Computed values

## Li3YBi2 (P-3m1)
DFT-HSE06 results
computed least direct gap: 1.11 eV

## CoCl2 (Cm)
r2SCAN+rVV10 results
volume: 20.7 Å³ per atom
experiment: CoCl2 (R-3m): volume 21.09 Å³/atom (diffraction)

## Ba2FeO3 (P21/c)
DFT-HSE06 results
computed band gap: 3.46 eV

## HgSb2O6 (P-31m)
DFT-HSE06 results
net magnetic moment: 0.00 μB per atom

## W3Mo2Se6Cl6 (P31m)
r2SCAN+rVV10 results
largest atomic moment: 1.82 μB
magnetisation: 0.00 T

## Sr3BiFe4O12 (Pmm2)
r2SCAN+U results
remark: the magnetic order is undecided
largest atomic moment: 3.61 μB
magnetisation: 0.85 T
size of the spin polarisation at Fermi level: 100 %
lead of parallel spins over the best other order: 2 meV per magnetic atom

## CaWMoO7 (P1)
DFT-r2SCAN results
energy above competing phases: 39 meV/atom
cohesive energy: 6.10 eV/atom

## HfSnCl6 (P312)
r2SCAN+rVV10 results
formation energy: -1.80 eV per atom

## Mg2Co (I4/mcm)
DFT-PBE results
largest atomic moment: 1.15 μB
magnetisation: 0.23 T
size of the spin polarisation at Fermi level: 12 %
lead of parallel spins over the best other order: 18 meV per magnetic atom

## corundum-type In2O3 (R-3c)
DD-r2SCANH with spin-orbit coupling results
excess of the least direct gap over the band gap by DD-r2SCANH: 0.00 eV

## SiS2 (F222)
r2SCANh results
computed least direct gap: 3.36 eV
density: 1.95 g/cm³
experiment: SiS2 (orthorhombic, Ibam): density 2.02 g/cm³

## NbNiB (Pnma)
DFT-r2SCAN results
shear modulus: 170.9 GPa
Young's modulus: 424 GPa

## Y(OH)2Cl (P21/m)
r2SCAN+rVV10 results
volume: 11.6 Å³ per atom

## Mn2Rh4AlGe (P4/mmm)
DFT-r2SCAN results
net magnetic moment: 1.15 μB per atom

## Mg2NCl (R3m)
DFT-r2SCAN results
volume: 14.3 Å³ per atom

## TlPbVO4 (Ama2)
DFT-r2SCAN results
shear modulus: 15.5 GPa
Young's modulus: 40 GPa

## CoRuP (P-62m)
DFT-r2SCAN results
largest atomic moment: 1.03 μB
magnetisation: 0.52 T
size of the spin polarisation at Fermi level: 26 %
lead of parallel spins over the best other order: 25 meV per magnetic atom

## NbVO2F4 (P1)
r2SCAN+rVV10 results
volume: 13.6 Å³ per atom

## CuBe2BS4 (Pmn21)
DFT-PBE results
density: 3.17 g/cm³
energy above competing phases: 2 meV/atom
cohesive energy: 4.39 eV/atom

## Na2AgHgF6 (P21/c)
DFT-r2SCAN results
volume: 14.6 Å³ per atom

## Li2Ni3F12 (R-3)
DFT-r2SCAN results
remark: the magnetic order is undecided
largest atomic moment: 1.63 μB
magnetisation: 0.14 T
lead of parallel spins over the best other order: 0.0 meV per magnetic atom

## rock-salt CsBr (Fm-3m)
r2SCAN+rVV10 results
net magnetic moment: 0.00 μB per atom

## Pd2ZrIn (Fm-3m)
DFT-r2SCAN results
bulk modulus: 152 GPa

## MnFe2O2F4 (P42/mnm)
HSE06+D3 results
largest atomic moment: 4.06 μB
magnetisation: 0.00 T

## CsAlTiO4 (F-43m)
DFT-r2SCAN results
density: 3.27 g/cm³
cohesive energy: 5.97 eV/atom

## LaAuAs (P4/nmm)
DFT-r2SCAN results
net magnetic moment: 0.00 μB per atom

## hollandite KRu4O8
DFT-PBE results
computed band gap: 0.00 eV

## HfFe4P2 (P42/mnm)
DFT-r2SCAN results
formation energy: -0.57 eV per atom

## BaNiAs (P63/mmc)
DFT-PBEsol results
formation energy: -0.73 eV per atom

## TiBe13 (Fm-3c)
r2SCAN+rVV10 results
density: 2.28 g/cm³
energy above competing phases: 27 meV/atom
cohesive energy: 4.08 eV/atom
states at Fermi level: 0.23 per eV per atom

## Ba4Sb2S9 (I-4)
r2SCAN+rVV10 results
density: 3.67 g/cm³
energy above competing phases: 143 meV/atom
cohesive energy: 4.18 eV/atom

## AuTa5AsN3 (P3m1)
DFT-r2SCAN results
volume: 13.3 Å³ per atom